DFT results

Q: What does DFT-r2SCAN give for Zn2Mg3S2Te3 (Imm2)?
A: The calculated minimum direct band gap is 1.936 eV.

Experimentally, Zr0.5Ti0.5O2 (alloy, Pbcn) has a band gap of 3.65 eV (diffuse reflectance at room temperature).
Q: What does DFT-HSE06 give for ordered Zr0.5Ti0.5O2 (P-421m)?
A: The calculated minimum direct band gap is 4.017 eV and the harmonic average of the effective mass of holes over crystal directions is 2.200 m_e.

Q: What does SG4 give for Cd2Pb2SSe3 (R3m)?
A: The calculated minimum direct band gap is 1.228 eV.

In experiments on In2S3 (β, tetragonal, spinel type, I41/amd), the smallest direct gap is 2.03 eV.
Q: What does SCAN0 give for epsilon-In2S3?
A: The calculated minimum direct band gap is 2.673 eV.

Q: What does DD-PBE0 give for K2O (P42/mnm)?
A: The calculated minimum direct band gap is 2.804 eV.

Task: estimate the GLLB-SC result for Zn2CaO3 (P3m1) (at 3 GPa).
Answer: calculated minimum direct band gap 3.171 eV

Q: What does M06 give for AuAgK2Rb2P2 (Pm) (-1.5% isotropic strain within the (010) plane)?
A: The calculated minimum direct band gap is 2.419 eV.

When unstrained As2S3 (phase not stated) is measured, the smallest direct gap is 2.8 eV (single crystal, absorption).
Task: estimate the rev-vdW-DF2 result for As2S3 (Pnma) (using the As2Se3 cell parameters).
Answer: calculated minimum direct band gap 0.899 eV

Task: estimate the HSE06+D3(BJ) result for C28H24N2O4S4 (P-1).
Answer: calculated minimum direct band gap 1.936 eV

Task: estimate the r2SCAN+rVV10 result for C8H6CrSe4 (P-1).
Answer: calculated minimum direct band gap 1.894 eV

Q: What does DFT-HSE06 give for MgSrSi (Pnma) (uniaxially strained by +2% along [100], zero transverse strain)?
A: The calculated minimum direct band gap is 0.442 eV, the strain energy Es is 3.174 meV/atom and the stress along the uniaxial loading direction (positive for tension) is 2.004 GPa.

Task: estimate the CAM-B3LYP result for KAgO2 (C2/c).
Answer: calculated minimum direct band gap 6.456 eV

Q: What does TASK give for C8H18N2Te4 (C2/m) (at 1 GPa)?
A: The calculated minimum direct band gap is 1.073 eV.

Q: What does DD-PBE0 give for CTe2 (Pbcn) (-2.4% isotropic strain within the (001) plane)?
A: The calculated minimum direct band gap is 1.565 eV.

Q: What does r2SCANh give for C16H22Se8 (P-1) (remark: doubtful)?
A: The calculated minimum direct band gap is 0.891 eV.

Q: What does DFT-HSE06 give for Mo2InCsO8 (P-3m1)?
A: The calculated minimum direct band gap is 5.873 eV.

Task: estimate the DFT-PBEsol result for Nb2Mg4O9 (P63/m).
Answer: calculated minimum direct band gap 3.985 eV

Q: What does DFT-HSE06 give for YSc3AlN5 (Imm2)?
A: The calculated minimum direct band gap is 1.766 eV and the optical transition energy (median) is 6.463 eV.

Task: estimate the optPBE-vdW result for HgP2 (R3m).
Answer: calculated minimum direct band gap 1.086 eV

Task: estimate the MGGAC result for HI3 (P21/m).
Answer: calculated minimum direct band gap 1.692 eV

Q: What does evGW0@r2SCAN give for GaAl4N5 (I-4) (+3% uniaxial strain along [110])?
A: The calculated minimum direct band gap is 5.205 eV.

Q: What does HSE06+D3 give for C2F6Zn (P21/c) (at 2 GPa)?
A: The calculated minimum direct band gap is 7.642 eV.

Q: What does HSE06+D3 give for C10H12N2O4 (P-1)?
A: The calculated minimum direct band gap is 5.332 eV.

When NbCuO3 (C2/m) is measured, the smallest direct gap is 2.09 eV (powder, diffuse reflectance).
Q: What does DFT-HSE06 give for NbCuO3 (P21/c)?
A: The calculated minimum direct band gap is 1.972 eV and the optical transition energy (median) is 6.010 eV.